Computed values

Q: What does GGA-PBE give for Tl2ClBr (R-3m) (remark: doubtful)?
A: The me* is 0.31 mₑ.

Q: What does GGA-PBEsol give for CsKSe3 (Cm)?
A: The me* is 0.48 mₑ.

Q: What does PBE+D3(BJ) give for In2SeS (P-3m1, trigonal)?
A: The me* is 0.10 mₑ.

Q: What does LDA give for cubic CdSe (F-43m, cubic)?
A: The me* is 0.04 mₑ.
When CdSe (F-43m) is measured, the electron mass is 0.119 m_e (film, doped, 10.5 nm, 4.2 K, cyclotron resonance).

Q: What does LAK give for Lu2TaNbO8 (P2, monoclinic)?
A: The me* is 4.03 mₑ.

Q: What does r²SCAN give for HfSnO4 (P2_12_12, orthorhombic)?
A: The me* is 0.40 mₑ.

Task: estimate the r²SCAN result for Ga3Al5Sb7As (P1, triclinic).
Answer: me* 0.07 mₑ

Task: estimate the r2SCAN+D3(BJ) result for an ultrathin sheet of InGaS2 (P-3m1, trigonal) (3 monolayers).
Answer: me* 0.21 mₑ